Experiment gives RuZr (Pm-3m) a = 3.25 Å (CsCl type). At the PBEsol level, B2 RuZr (space group Pm-3m) shows a lattice constant a of 3.230 Å, a density of 9.480 g/cm³, a mean distance to the nearest neighbour of 2.797 Å and a shortest distance between two atoms of 2.797 Å. At the r²SCAN level, a boron substitutional on carbon (next to 4 V and 2 W) in WVC₂ (space group No. 25) (dopant: B, 6.25%) shows a lattice constant a of 2.779 Å, a lattice constant b of 2.874 Å, a lattice constant c of 4.983 Å, a mean distance from the doped site to its 6 nearest neighbours of 2.203 Å and a change in volume per atom of 0.632 %. At the PBE+D3(BJ) level, an antimony substitutional on selenium (next to 2 Sn and 1 Zr) in ZrSnSe₄ (space group No. 10) (1-in-16 replacement) shows a lattice constant a of 5.824 Å, a lattice constant b of 3.790 Å, a lattice constant c of 6.897 Å, a mean distance from the doped site to its 3 nearest neighbours of 3.002 Å and a change in volume per atom of 0.819 %. At the PBE level, an indium substitutional on silicon (site 4 of 7) in ordered WGe₀.₂₅Si₁.₇₅ (space group No. 6) (dopant: In, 14.3%) shows a lattice constant a of 4.694 Å, a lattice constant b of 4.630 Å, a lattice constant c of 8.114 Å, a mean distance from the doped site to its 10 nearest neighbours of 2.764 Å and a change in volume per atom of 5.735 %. As measured, AlP (F-43m) has a = 5.451 Å (cubic) and a density of 2.4 g/cm³ (cubic, 300 K). According to PBE, zinc-blende AlP (space group No. 216) has a lattice constant a of 5.505 Å, a density of 2.307 g/cm³, a mean distance to the nearest neighbour of 2.384 Å and a shortest distance between two atoms of 2.384 Å. Experimentally, TiCoSi (Pnma) has a = 6.1 Å (powder, Guinier X-ray diffraction, on the paper's own axes). At the PBEsol level, TiCoSi (space group No. 62) shows a lattice constant a of 6.056 Å, a lattice constant b of 3.675 Å, a lattice constant c of 6.812 Å, a density of 5.910 g/cm³, a mean distance to the nearest neighbour of 2.369 Å and a shortest distance between two atoms of 2.260 Å. Measurements on Hg (solid, R-3m) find a density of 14.26 g/cm³ (single crystal, 227 K). At the PBE level, Hg (space group Im-3m) shows a lattice constant a of 3.848 Å, a density of 11.69 g/cm³, a mean distance to the nearest neighbour of 3.333 Å and a shortest distance between two atoms of 3.333 Å. According to PBEsol, a sulfur substitutional on phosphorus in ordered AlP₀.₅Sb₀.₅ (space group No. 156) (1-in-9 replacement) has a lattice constant a of 4.121 Å, a lattice constant c of 6.709 Å, a mean distance from the doped site to its 4 nearest neighbours of 2.506 Å and a change in volume per atom of 0.327 %. According to PBE+D3(BJ), a titanium substitutional on hafnium in HfTe₂ (space group No. 164) (1-in-9 replacement) has a lattice constant a of 3.858 Å, a lattice constant c of 6.540 Å, a mean distance from the doped site to its 6 nearest neighbours of 2.798 Å and a change in volume per atom of -1.349 %. At the PBEsol level, RbKSe3 (space group P1) shows a lattice constant a of 6.552 Å, a lattice constant b of 6.558 Å and a lattice constant c of 7.562 Å. At the PBEsol level, Au substituting for Pt (site 2 of 3) in Pt3PdSi4 (space group Pm) (1 in 12) shows a lattice constant a of 5.577 Å, a lattice constant b of 3.601 Å, a lattice constant c of 5.941 Å, a mean distance from the doped site to its 10 nearest neighbours of 2.702 Å and a change in volume per atom of 0.737 %. According to PBEsol, GeSiCSn (space group No. 156) has a lattice constant a of 3.708 Å, a lattice constant c of 6.182 Å, a density of 5.221 g/cm³, a mean distance to the nearest neighbour of 2.103 Å and a shortest distance between two atoms of 1.909 Å. According to r²SCAN, ordered Hf₀.₈Zr₀.₂C (space group No. 12) has a lattice constant a of 10.92 Å, a lattice constant b of 3.292 Å and a lattice constant c of 8.062 Å. According to PBE+D3(BJ), SbVSe₄ (space group No. 187) has a lattice constant a of 3.468 Å and a lattice constant c of 12.84 Å. According to PBEsol, RuCu (space group R-3m) has a lattice constant a of 2.612 Å, a lattice constant c of 12.81 Å, a density of 10.84 g/cm³, a mean distance to the nearest neighbour of 2.612 Å and a shortest distance between two atoms of 2.612 Å. At the PBEsol level, Hg2ZnSTe2 (space group Imm2) shows a lattice constant a of 4.316 Å, a lattice constant b of 4.385 Å, a lattice constant c of 18.40 Å, a density of 7.190 g/cm³, a mean distance to the nearest neighbour of 2.608 Å and a shortest distance between two atoms of 2.427 Å. According to PBEsol, Cs substituting for Rb in RbMo3Te3 (space group P63/m) (1 in 4) has a lattice constant a of 9.900 Å, a lattice constant c of 4.570 Å, a mean distance from the doped site to its 9 nearest neighbours of 3.759 Å and a change in volume per atom of 1.517 %. At the PBE level, a nitrogen substitutional on oxygen in Ag₄SO (space group No. 215) (1-in-4 replacement) shows a lattice constant a of 5.096 Å, a mean distance from the doped site to its 4 nearest neighbours of 2.032 Å and a change in volume per atom of -0.832 %. According to PBEsol, Fe3Pt2Pd3Ni4 (space group P2/m) has a lattice constant a of 5.267 Å, a lattice constant b of 3.660 Å, a lattice constant c of 8.297 Å and a β of the conventional cell of 107.8 °. According to PBE, Y₃TlZnP₄ (space group No. 215) has a lattice constant a of 6.488 Å. According to PBE, AgIn (space group No. 12) has a lattice constant a of 5.146 Å, a lattice constant b of 3.658 Å, a lattice constant c of 4.914 Å, a density of 8.478 g/cm³, a mean distance to the nearest neighbour of 2.907 Å and a β of the conventional cell of 109.4 °. At the PBEsol level, an antimony substitutional on silicon in PbSiGe₂ (space group No. 115) (1-in-8 replacement) shows a lattice constant a of 4.192 Å, a lattice constant c of 6.036 Å, a mean distance from the doped site to its 4 nearest neighbours of 2.707 Å and a change in volume per atom of 2.595 %. According to PBE, YCo₄Si (space group No. 187) has a lattice constant a of 5.052 Å and a lattice constant c of 3.720 Å. According to LDA, Ag substituting for Na in Na2Au (space group I4/mcm) (1 in 16) has a lattice constant a of 7.048 Å, a lattice constant c of 5.444 Å, a mean distance from the doped site to its 15 nearest neighbours of 3.332 Å and a change in volume per atom of -2.693 %.